Calculated properties

According to hybrid DFT (HSE06), EuZn2Ge2 [I4/mmm] has a total magnetic moment per atom of 1.4 μB per atom. Experiment gives it a saturation moment per atom of 1.32 μB (powder, in a saturating field, 2 K, magnetization at 5.5 T). According to PBE0-1/3, NaLiMnI4 [I-4] has a total magnetic moment per atom of 0.7 μB per atom. According to DFT-PBEsol, a (100)-cut slab of Fe2RhAu (approximately 8 Å in thickness, {110}-oriented with respect to the parent tetragonal axes) has a total magnetic moment per atom of 1.7 μB per atom. According to DFT (r2SCAN), a NiBiO4(100) slab [I4_1md] (thickness t = 10.0 Å) has a total magnetic moment per atom of 0.2 μB per atom. At the hybrid DFT (HSE06) level, a Sc2CoAs(010) slab [Amm2] (thickness t = 10.7 Å) shows a total magnetic moment per atom of 0.2 μB per atom. At the DFT (r2SCAN) level, the (010) surface of Ca3Co4Ga2 [C2/m] (6.1 Å film) shows a total magnetic moment per atom of 0.6 μB per atom. At the DFT-PBEsol level, a cerium fluorosulfide(100) slab [P4/nmm] (thickness t = 13.6 Å) shows a total magnetic moment per atom of 0.3 μB per atom. At the DFT (LDA) level, a 2D form of CuAsF5 [C2/c] (2L) (remark: not the ground state) shows a total magnetic moment per atom of 0.0 μB per atom. At the DFT (r2SCAN) level, FeZn2 [I4/mmm] shows a total magnetic moment per atom of 0.9 μB per atom. At the hybrid DFT (HSE06) level, RuCo4Cu4 [I4/mmm] shows a total magnetic moment per atom of 1.1 μB per atom. According to DFT-PBEsol, a RhCo3Pt(11-20) slab [R3m] (thickness t = 3.9 Å) has a total magnetic moment per atom of 1.3 μB per atom. At the hybrid DFT (HSE06) level, a Co3PtNi2(11-20) slab [P3m1] (thickness t = 7.7 Å) shows a total magnetic moment per atom of 1.4 μB per atom. According to DFT-PBEsol, Li6Ce2BiAs3 [Cm] has a total magnetic moment per atom of 0.2 μB per atom. According to DFT (r2SCAN), the (001) surface of MnNiGe [Pnma] (3.5 Å film) has a total magnetic moment per atom of 1.5 μB per atom. According to DFT-PBEsol, a HoSF(100) slab [P4/nmm] (thickness t = 7.5 Å) has a total magnetic moment per atom of 1.3 μB per atom. According to rev-vdW-DF2, a dicobalt germanide(001) slab [P4/nmm] (thickness t = 11.7 Å) has a total magnetic moment per atom of 0.7 μB per atom. According to hybrid DFT (HSE06), KSmF4 [Pnma] has a total magnetic moment per atom of 0.8 μB per atom. At the BEEF-vdW level, CaMnCl6 [C2] shows a total magnetic moment per atom of 0.4 μB per atom. According to TASK, neodymium dioxide [C2/m] has a total magnetic moment per atom of 1.0 μB per atom. At the hybrid DFT (HSE06) level, CoRu5Ni6Cu3 [P31m] shows a total magnetic moment per atom of 0.4 μB per atom. According to DFT (LDA), a V3Se4(010) slab [C2/m] (thickness t = 8.3 Å) (remark: not the ground state; doubtful) has a total magnetic moment per atom of 0.6 μB per atom. According to hybrid DFT (HSE06), the (11-20) surface of CsCrSe2 [R-3m] (3.9 Å film) has a total magnetic moment per atom of 0.8 μB per atom. At the DFT-PBEsol level, the (110) surface of Ti2MoMn3 [P4/mmm] (8.3 Å film) shows a total magnetic moment per atom of 0.4 μB per atom. At the DFT-PBEsol level, a ZrTi2V2N5(110) slab [I4/mmm] (thickness t = 6.4 Å) shows a total magnetic moment per atom of 0.1 μB per atom.